Calculated properties

the study of doping limits (r²SCAN, against HSE06's band edges) run on Y2ZrO5 [Pnma] finished: n-type Fermi-level limit below E_C = 0.82 eV, lowest Fermi level attainable by p-type doping, referenced to the VBM = 1.59 eV
DFT-r2SCAN run on Fe31RhPd32 [I4/mmm, tetragonal] finished: bulk modulus B_0 = 176 GPa
DFT-r2SCAN run on Sr2AlO3Br [P21/c] finished: mean atomic volume = 19.5 Å³/atom
G₀W₀@r²SCAN run on ZnSbO2Cl [P21/m, monoclinic], atoms: as cut finished: computed E_g^QP (G₀W₀) = 4.61 eV
DFT-HSE06 run on In2SbP [I-42d, tetragonal] finished: formation energy = -0.26 eV atom⁻¹
r²SCAN+U run on Zn7Ni8TiO16 [R-3m, rhombohedral] (remark: the magnetic order is undecided) finished: total magnetic moment per atom = 0.06 μB/atom
the study of adsorption in HSE06+D4 (starting from r²SCAN's structures) run on zinc oxide, (10-10) surface plane (remark: at this coverage) finished: adsorption energy of hydrogen from HSE06 with the D4 dispersion correction = 0.31 eV
the study of adsorption in HSE06+D4 (starting from r²SCAN's structures) run on HfZr2O [Pnna], (210) surface finished: adsorption energy of hydrogen from HSE06 with the D4 dispersion correction = -1.44 eV
r²SCAN+rVV10, without spin-orbit coupling, over all directions run on TlTaWO6 [Ima2, orthorhombic] finished: conduction-band effective mass = 2.18 m_0
HSE06+D3 run on Te2SO7 [Pmn21] finished: mean atomic volume = 14.1 Å³/atom [observed: volume = 14.33 Å³/atom (diffraction)]
DFT-r2SCAN run on Li8LaMg48Sc7O64 [I4/mmm, tetragonal] finished: computed E_g = 4.91 eV
RPA on RPBE's orbitals, for r²SCAN+rVV10's lowest face run on half-Heusler LiMgSb finished: γ_RPA = 0.62 J/m^2
DFT-PBEsol run on Ti2V2C3 [C2/m, monoclinic], (3 1 -1) surface plane finished: work function = 4.21 eV
DFT-r2SCAN run on Sc3Sb2Se [C2/m, monoclinic], (1 0 -1) surface plane finished: specific surface energy = 0.51 J/m^2
DFT-HSE06 run on Ag2MoO4 [Fd-3m] finished: computed min. direct gap = 3.65 eV, crystallographic density D_x = 6.03 g cm⁻³, ΔE vs. competing phases = -33 meV per atom [observed: optical gap = 3.38 eV (the highest of five samples, the lowest being 3.30 eV, at an unstated temperature, by diffuse reflectance, on a powder), density = 6.18 g/cm³ (cubic, 298 K)]
DFT-r2SCAN run on Hf2Zr8MnBi5 [I422, tetragonal] finished: bulk modulus B_0 = 106 GPa
DFT-r2SCAN run on Lu6Ge4O17 [P2/c, monoclinic] finished: r2SCAN-calculated ε_inf = 3.42
DFT-r2SCAN run on Si2Te [Cmcm, orthorhombic] finished: formation energy = -0.01 eV atom⁻¹
DFT-r2SCAN run on Zr6Co2N [P21/c, monoclinic], (1 0 -3) surface plane, without spin polarization finished: work function = 3.75 eV
DFT-HSE06 run on La3GaO6 [Cmc21, orthorhombic], neutral oxygen vacancy (V_O) finished: vacancy-induced Δμ_tot = 0.00 μB
DFT-HSE06 run on InAl3As4 [P-43m, cubic] finished: computed min. direct gap = 2.19 eV, computed band-gap energy (incl. SOC) = 2.08 eV
DFT-r2SCAN run on U2CoGe2 [C2/m], (001) surface finished: work function = 3.86 eV
r²SCAN+rVV10 run on Ta2PdSe6 [C2/m, monoclinic] finished: crystallographic density D_x = 7.79 g cm⁻³, ΔE vs. competing phases = -14 meV per atom, crystal binding energy relative to isolated atoms = 4.93 eV atom⁻¹, density of states at the Fermi level = 0.14 per eV per atom
r²SCAN+rVV10 run on La2GdO3 [P-3m1], (0001) surface finished: specific surface energy = 1.25 J/m^2